- tetragonal indium metal (space group I4/mmm), mercury on a lattice site, 1 in every 32 substituted: DFT (PBEsol) density of states within about 0.4 eV of the Fermi energy 0.421 states/eV per atom
- hexagonal CaCu₂Ga₃ (space group P6/mmm), neutral calcium vacancy, supercell size: 36 atoms: HSE06 hybrid DFT density of states within about 0.4 eV of the Fermi energy 0.252 states/eV per atom
- Sc4PtZn2Ga (space group R-3m): vdW-DF3-opt1 density of states within about 0.4 eV of the Fermi energy 0.628 states/eV per atom
- MnCoGe (space group P31m): rev-vdW-DF2 density of states within about 0.4 eV of the Fermi energy 0.709 states/eV per atom, near-E_F spin polarization -28.43 %, maximum site-projected spin moment 3.071 μ_B [expt.: MnCoGe (hexagonal Ni2In-type, P63/mmc): ordered moment = 2.4 μB (for Mn, NMR)]
- tetragonal Fe₃Pt₂Pd₃ (space group P-4m2), zinc-on-platinum substitution (next to 4 Fe and 8 Pd), 25% Zn-doped: DFT (PBEsol) density of states within about 0.4 eV of the Fermi energy 0.878 states/eV per atom, near-E_F spin polarization -52.75 %, total spin moment per cell 20.31 μ_B, maximum site-projected spin moment 2.961 μ_B
- trigonal Sc₃Sb₂S (space group P-3m1), neutral antimony vacancy, supercell size: 24 atoms: HSE06 hybrid DFT density of states within about 0.4 eV of the Fermi energy 0.329 states/eV per atom
- orthorhombic Ru₂Co₃NiAl₆ (space group Pmmm), neutral antisite nickel on the ruthenium sublattice, supercell size: 24 atoms: MS-PBEl density of states within about 0.4 eV of the Fermi energy 0.378 states/eV per atom
- WRu2Pt (space group Cmcm): r2SCAN+SOC density of states within about 0.4 eV of the Fermi energy 0.497 states/eV per atom
- hexagonal SrAu₄Zn₆ (space group P-6m2): TM density of states within about 0.4 eV of the Fermi energy 0.373 states/eV per atom
- orthorhombic ordered Ta₁.₅Nb₀.₅WRu (space group Pmm2), neutral tantalum vacancy (site 2 of 3), supercell size: 32 atoms: r2SCAN+SOC density of states within about 0.4 eV of the Fermi energy 0.535 states/eV per atom
- monoclinic Ag₃In₅Sn (space group Cm), neutral antisite silver on the indium sublattice (site 3 of 5), supercell size: 27 atoms: r2SCAN meta-GGA density of states within about 0.4 eV of the Fermi energy 0.377 states/eV per atom
- tetragonal BaMgAg (space group I4/mmm), neutral barium vacancy, supercell size: 30 atoms: DFT (PBEsol) density of states within about 0.4 eV of the Fermi energy 0.728 states/eV per atom
- hexagonal MgYZn₄ (space group P6/mmm), aluminum-on-magnesium substitution, 1 in every 6 substituted: DFT (PBEsol) density of states within about 0.4 eV of the Fermi energy 0.429 states/eV per atom
- tetragonal Zr₅Te₄ (space group I4/m), selenium-on-tellurium substitution, 1 in every 12 substituted: DFT (PBEsol) density of states within about 0.4 eV of the Fermi energy 0.650 states/eV per atom
- rhombohedral Co₃Ni₃Cu (space group R3m), iron-on-cobalt substitution (next to 9 Co and 3 Cu), 8.33% Fe-doped: r2SCAN meta-GGA density of states within about 0.4 eV of the Fermi energy 0.916 states/eV per atom, near-E_F spin polarization -69.28 %, total spin moment per cell 29.99 μ_B, maximum site-projected spin moment 2.824 μ_B
- cubic palladium diselenide (space group Pa-3), scandium-on-palladium substitution, 1 in every 8 substituted: r2SCAN+SOC density of states within about 0.4 eV of the Fermi energy 0.574 states/eV per atom